Computed values

Calculations on La2Rh3Ge in P6_3/mmc, hexagonal with optB86b-vdW yield an electronic density of states near the Fermi level (within about 0.4 eV) of 0.670 states/eV per atom.
Calculations on the NdRuAsO(1 0 0) surface in P4/nmm, tetragonal (4.0 Å thick) with PBEsol+SOC yield a total magnetic moment per atom of 0.72 μ_B/atom.
Calculations on A15 Mo3Pt with r²SCAN yield a unit-cell edge length a of 4.989 angstrom, a mass per unit volume of 12.91 g/cm3, an average nearest-neighbor distance of 2.568 angstrom and an average distance between Mo and its 14 nearest neighbours of 2.899 angstrom. As measured, it has a = 4.989 Å (A15).
Calculations on In substituting for Ti in geikielite (MgTiO3) in R-3 (1 in 8) with DFT-LDA yield a total spin moment m_s of the cell of 1 Bohr magnetons and a largest local magnetic moment (spin contribution) of 0.159 Bohr magnetons.
With PBEsol+D3(BJ), we obtain for the Vac(F)^{×} defect in lithium fluoride in I4/mmm, tetragonal (-1.6% biaxial strain in the (001) plane, 32-atom supercell) a total spin moment m_s of the cell of 1 Bohr magnetons and a largest local magnetic moment (spin contribution) of 0.018 Bohr magnetons.
Calculations on the S(Se)^{×} defect (site 1 of 7) in In4Ga4SSe7 in P1, triclinic (cell size N_atoms = 32) with HSE06+D3(BJ) yield a calculated widest band gap in the vicinity of the Fermi level of 1.378 eV and a calculated energy separation between the highest filled and lowest empty states of 1.378 eV.
With HSE, we obtain for Ti3MoC4 in C2/m, monoclinic (remark: doubtful: it includes the strain energy of another functional's geometry) a formation energy from the elements of -0.80 eV per atom.
Calculations on the Vac(F)^{×} defect in K2RuF6 in P-3m1, trigonal (cell size N_atoms = 27) with r²SCAN yield a spin polarization near the Fermi level of -99.52 %.
Calculations on a neutral Mg-on-Hf antisite in MgHfAl2 in P4/mmm (32-atom cell, from the pure elements) with r²SCAN yield an energy of formation of 1.45 eV.
Calculations on the Vac(Te)^{×} defect in Ti3Te in Pm-3n, cubic (supercell of 32 atoms, under titanium-rich conditions) with HSE (remark: doubtful: it includes the strain energy of another functional's geometry) yield an energy of formation of 3.11 eV.
With r²SCAN+rVV10, we obtain for the Hf2N2O(0 1 0) surface in P2_1/m, monoclinic (6.8 Å thick) a conduction band minimum below the vacuum level of 2.28 eV.
Calculations on the Mg2Cd3Se3Te2(11-20) surface in R3m, rhombohedral (4.4 Å thick) with TM (remark: doubtful: it includes the strain energy of another functional's geometry) yield a surface energy γ of 0.33 J/m².
Calculations on the (010) surface of MgCdHgS3 in Imm2 (4.1 Å film) with HSE yield a conduction band minimum below the vacuum level of 3.62 eV.
Calculations on the Au2Ag3(0 1 0) surface in Fdd2, orthorhombic (10.5 Å thick) with MS-PBEl (remark: doubtful: it includes the strain energy of another functional's geometry) yield a surface energy γ of 0.81 J/m².
Calculations on the Ba(La) defect in La2BiS in R-3m, rhombohedral (1/14 substitution) with GGA-PBEsol yield a ΔE_sub of 0.49 eV.
Calculations on the (010) surface of CaAs2 in Pnma (9.4 Å film) with HSE yield an ionization potential of 4.21 eV.
With GGA-PBEsol, we obtain for the Zr3Cr2N5(1 0 0) surface in C2/m, monoclinic (13.1 Å thick) a surface energy γ of 2.24 J/m².
With MVS, we obtain for a 2D sheet of germanium(II) selenide in R-3m, rhombohedral (4L) a calculated electronic band gap of 0.48 eV. In the lab, GeSe (Pnma) shows a band gap of 1.26 eV (nanostructure, 4 layers, diffuse reflectance).
Calculations on the Ba2AgAuAs2(11-20) surface in P-6m2, hexagonal (4.5 Å thick) with GGA-PBEsol yield a calculated electronic band gap of 0.67 eV.
With r²SCAN, we obtain for the Vac(Al)^{×} defect (site 2 of 2) in Ir5GaAl4 in P4/mmm, tetragonal (relative to the pure elements, supercell of 40 atoms) (remark: doubtful) an energy of formation of 1.69 eV.
With r²SCAN+rVV10, we obtain for SrNi2Ga2 in I4/mmm, tetragonal an electronic density of states near the Fermi level (within about 0.2 eV) of 0.705 states/eV per atom.
Calculations on dicalcium manganate in Pbam, orthorhombic with r²SCAN+rVV10 (remark: doubtful: it includes the strain energy of another functional's geometry) yield a formation energy from the elements of -2.83 eV per atom.
With r²SCAN, we obtain for the Co(Ni) defect in Hf3Fe2Ni in P4/mmm, tetragonal (1/4 substitution) an electronic density of states near the Fermi level (within about 0.4 eV) of 0.685 states/eV per atom.
Calculations on the strontium nickelate(0 0 1) surface in Pnma, orthorhombic (10.7 Å thick) with HSE (remark: doubtful) yield a calculated electronic band gap of 0.73 eV.